Li4Cu2AgAl (space group R-3m) was studied in GGA-PBE, where its theoretical VBM–CBM gap equals 0.0 eV.
Within PBE0@PBE, the (010) facet of ordered Ge0.5Si0.5O2 (space group Pc) (7.1 Å film) is found to have a theoretical VBM–CBM gap of 5.7 eV.
Within GGA-PBEsol, the (11-20) surface of CdZn4S4Se (space group R3m) (3.9 Å film) is found to have a theoretical VBM–CBM gap of 2.9 eV.
Within HSE06@PBE, the (100) surface of Ga3PAs2 (space group Pmn21) (4.0 Å film) is found to have a theoretical VBM–CBM gap of 2.3 eV.
Within HSE, Sc2InAl3Mg3O12 (space group Cm) is found to have a theoretical VBM–CBM gap of 5.4 eV.
Within HSEsol, a two-dimensional structure of ordered GaTe0.5Se0.5 is found to have a theoretical VBM–CBM gap of 1.9 eV.
Within PBEsol+D3, a two-dimensional structure of Janus SnSSe (1 layer) is found to have a theoretical VBM–CBM gap of 0.9 eV. When SnSSe (alloy, P-3m1) is measured, the band gap is 1.59 eV (nanostructure, diffuse reflectance).
Within DFT-LDA, a two-dimensional structure of ordered MoS1.5Se0.5 (space group P2_1/m) (2 layers) is found to have a theoretical VBM–CBM gap of 1.2 eV. Experiment gives MoS1.5Se0.5 (alloy, P63/mmc) an optical gap of 1.79 eV (1 layer, photoluminescence).
Within GLLB-SC, CdZnS2 (space group R3m) is found to have a theoretical VBM–CBM gap of 2.5 eV.
Within GGA-PBE, the (110) facet of SnHfO4 (space group I4_1md) (4.8 Å film) is found to have a theoretical VBM–CBM gap of 2.3 eV.
Within WC, Cd2STe (space group Pmn21) is found to have a theoretical VBM–CBM gap of 0.3 eV.
A sheet of WMoS2Te2 (space group Cm) (1 layer) was studied in rev-vdW-DF2, where its theoretical VBM–CBM gap equals 1.3 eV.
Within GGA-PBE, zinc-blende silicon carbide is found to have a theoretical VBM–CBM gap of 1.4 eV. Experimentally, SiC (F-43m) has a band gap of 2.2 eV (3C, bulk).
Within DFT-LDA, alpha-rubidium tetrafluoroaluminate (space group P4/mbm) is found to have a theoretical VBM–CBM gap of 6.4 eV.
Within HSE06@PBE, a two-dimensional structure of Ga6TeSe5 (space group Cm) (1 layer) is found to have a theoretical VBM–CBM gap of 2.6 eV.
The (10-10) facet of zinc(II) oxide (11.4 Å film) was studied in HSE06@PBE, where its theoretical VBM–CBM gap equals 2.5 eV. When bulk ZnO (wurtzite, P63mc) is measured, the band gap is 3.37 eV (bulk).
A two-dimensional structure of ordered As2S1.5Se1.5 was studied in GGA-PBE, where its theoretical VBM–CBM gap equals 0.9 eV.
Within r2SCAN+rVV10, a two-dimensional structure of 2H-lead diiodide (2 layers) is found to have a theoretical VBM–CBM gap of 2.8 eV. Measurements on bulk PbI2 (P-3m1) find a band gap of 2.4 eV.
Within HSEsol, HfSnS2Se2 (space group Pm) (remark: doubtful: so small a gap may close between the k-points) is found to have a theoretical VBM–CBM gap of 0.0 eV.
Cd4TeSe2S (space group P-42m) was studied in PBE+D3, where its theoretical VBM–CBM gap equals 0.5 eV.
Within r²SCAN, a two-dimensional structure of NaBiAsBr (space group R3m) (3 layers) is found to have a theoretical VBM–CBM gap of 0.0 eV.
MoCo (space group P4/mmm) was studied in r²SCAN, where its theoretical VBM–CBM gap equals 0.0 eV.
Within WC, ordered Ga0.5Al0.5N (space group Cm) is found to have a theoretical VBM–CBM gap of 2.8 eV.
A film with its surfaces parallel to the (110) planes of ordered Sc0.5In0.5N (about 9 Å thick ({100} on the underlying cubic axes)) was studied in PW91 (remark: doubtful: the gap is so narrow that the bands may be crossed or inverted), where its theoretical VBM–CBM gap equals 0.1 eV.